First-principles data

The (010) surface of LaAuZn2Si (Imm2) (12.7 Å film) was studied in GGA-PBEsol, where its work function equals 3.79 eV.
Within GGA-PBEsol, MoCu5 (P4/mmm) (remark: doubtful) is found to have a density of states N(E) averaged over approximately EF ± 0.4 eV of 0.472 states/eV per atom.
TiIrCoAl (F-43m) was studied in GGA-PBEsol, where its density of states N(E) averaged over approximately EF ± 0.4 eV equals 0.514 states/eV per atom, its spin polarisation in the vicinity of the Fermi level equals 38.96 % and its largest on-site spin moment equals 0.929 μB.
Within TM, Nb5SiAs2(100) (I4/mcm) (10.0 Å film) (remark: doubtful: it includes the strain energy of another functional's geometry) is found to have an E_surf of 2.28 J m⁻².
Within HISS, CrWNb2C2(110) (P4mm) (4.4 Å film) (remark: doubtful) is found to have a density of states N(E) averaged over approximately EF ± 0.2 eV of 0.375 states/eV per atom.
RuCaO3 (Cmcm) was studied in optB88-vdW, where its volume equals 11.3 A^3/atom. In the lab, RuCaO3 (Pnma) shows a volume of 11.29 Å³/atom (diffraction).
Within DD-PBE0, ruthenium substituting for strontium (Ru_Sr) in tetragonal HfSrO3 (I4/mcm) (1 in 6) is found to have a total spin moment per cell of 4 μB and a largest on-site spin moment of 3.350 μB.
A neutral He interstitial in Rb2ReCl6 (Fm-3m) (36-atom cell) was studied in GGA-PBEsol (remark: not the ground state), where its total spin moment per cell equals 12 μB and its largest on-site spin moment equals 1.915 μB.
Within LAK, Pt3S4 (Pm-3n) is found to have a calculated band gap of 0.00 eV.
A neutral strontium monovacancy (V_Sr) (8-fold site) in Fe2Sr3O4Cl2 (I4/mmm) (33-atom cell, from the pure elements) was studied in LDA (remark: doubtful: it includes the strain energy of another functional's geometry), where its formation enthalpy equals 5.82 eV.
Iron substituting for indium (Fe_In) in beta-InSe (1 in 16) was studied in rVV10 (remark: doubtful: the moment doesn't fit the electron count, so bands are partly filled on this k-mesh), where its total spin moment per cell equals 4.775 μB and its largest on-site spin moment equals 3.373 μB.
Within PET-OMat-S (machine-learned potential), Ni5Co (P4/mmm) is found to have an arithmetic mean of the Voigt and Reuss shear moduli of 95.17 GPa, a Young's modulus E in the Hill approximation of 246.5 GPa, a c11 of 361.1 GPa, a c12 of 84.66 GPa, a c13 of 158.6 GPa and a c33 of 279.4 GPa.
A neutral F interstitial in Ta2WVS8 (Pmm2) (24-atom cell, from the pure elements) was studied in rVV10, where its formation enthalpy equals -1.55 eV.
Al2O3(010) (P2_1/c) (12.0 Å film) was studied in rSCAN, where its calculated smallest direct gap equals 4.016 eV. As measured, bulk Al2O3 (α, corundum, R-3c) has a band gap of 8.75 eV.
Nb2ScSi2(100) (P4/mbm) (13.7 Å film) was studied in GGA-PBEsol, where its work function equals 3.95 eV.
Within r²SCAN, the (001) surface of ScHf4N4 (I4/m) (4.5 Å film) is found to have an average distance from each atom to its closest neighbor of 2.179 angstrom, a slab thickness d between the centres of the outermost atoms of 2.393 angstrom and a shortest nearest-neighbor distance of 2.162 angstrom.
The (110) surface of TaW5Mo4 (P4/mmm) (4.5 Å film) was studied in GGA-PBEsol, where its work function equals 4.63 eV.
AuMgBa2 (P4/mmm) was studied in r²SCAN, where its density of states N(E) averaged over approximately EF ± 0.2 eV equals 1.061 states/eV per atom.
A neutral sulfur antisite on the tin site (S_Sn) (next to 4 S and 2 Se) in Sn4S3Se4Te (Pm) (24-atom cell, from the pure elements) was studied in LDA (remark: doubtful: it includes the strain energy of another functional's geometry), where its formation enthalpy equals 2.56 eV.
Al8Au2PdZnY4 (Cm) was studied in PET-MAD-S 1.6 (machine-learned potential), where its arithmetic mean of the Voigt and Reuss shear moduli equals 57.49 GPa, its Young's modulus E in the Hill approximation equals 141.7 GPa, its highest zone-center phonon frequency of the computed cell equals 355.7 cm^-1, its alloy formation enthalpy from the Amm2 parent compounds Y2PdAuAl4 and Y2ZnAuAl4 equals -3.929 meV per atom, its Poisson's ratio (Hill) equals 0.232 and its longitudinal wave velocity of the polycrystalline aggregate equals 5.175 km/s.
Cs2NiBrCl5 (I4mm) was studied in DD-r²SCANH, where its calculated largest energy gap near the Fermi level equals 2.297 eV and its calculated electronic gap between occupied and empty levels equals 2.297 eV.
Within TASK, Cd2BeSeTe2(010) (Imm2) (8.5 Å film) is found to have a valence band maximum below the vacuum level of 5.24 eV.
Within HSE06, neutral interstitial oxygen (O_i) in Al9CaSr4 (R-3m) (28-atom cell, from the pure elements) (remark: doubtful: it includes the strain energy of another functional's geometry) is found to have a formation enthalpy of -4.34 eV.
Within GGA-PBEsol, a (110)-oriented film of Zn2AuLa3 (about 8 Å thick) is found to have a work function of 3.15 eV.